Calculated properties

Task: estimate the PBE+D3(BJ) result for a 2D sheet of WSeTe (space group R3m) (2 monolayers) (remark: doubtful).
Answer: ionization potential 4.08 eV

Q: What does PBEsol give for BaPb3 (space group R-3m)?
A: The calculated band gap is 0.00 eV.
In experiments on it, the band gap is 0 eV (a metal, no gap).

Q: What does MACE-MPA-0 (machine-learned potential) give for a neutral Sb vacancy (next to 3 Se and 3 Te) in GeSb2Se2Te2 (space group R3m) (28-atom cell, from the pure elements) (remark: doubtful: it includes the strain energy of another functional's geometry)?
A: The formation energy is 0.46 eV.

Task: estimate the r²SCAN result for a (001)-oriented surface of FeSi-type CoSi (11.0 Å thick).
Answer: surface energy 2.11 J/m2

Task: estimate the HSE06 result for a 2D sheet of AsP.
Answer: ionization potential 4.90 eV

Q: What does PBEsol give for Ta substituting for Ti in cubic SrTiO3 (space group Pm-3m) (1 in 7)?
A: The calculated widest gap near the Fermi level is 2.080 eV and the calculated gap between filled and empty levels is 0.000 eV.
Measurements on undoped SrTiO3 (Pm-3m) find a band gap of 3.2 eV (298 K).

Task: estimate the r²SCAN result for a 2D sheet of MoS2.
Answer: lattice constant a 3.183 Å and height between the outermost atoms 3.106 Å

Task: estimate the PBE result for the (11-20) surface of In5NP2As2 (space group R3m) (8.3 Å film).
Answer: surface energy 0.36 J/m2

Q: What does PBE give for the (11-20) surface of MgFeB4 (space group P6/mmm) (7.5 Å film)?
A: The work function is 4.27 eV.

Q: What does PBEsol give for a (001)-oriented surface of CoPt (space group P2/m) (19.4 Å thick)?
A: The magnetic moment is 1.09 μB/atom.

Q: What does r²SCAN give for the (010) surface of SiO2 (space group Pna21) (17.8 Å film)?
A: The calculated smallest direct gap is 4.574 eV.
Experiment gives bulk SiO2 (P42/mnm) an optical gap of 8.75 eV (single crystal, 290 K, optical absorption threshold).

Q: What does LDA give for a 2D sheet of ZrOS (space group P3m1) (3 monolayers) (remark: doubtful)?
A: The work function is 3.45 eV.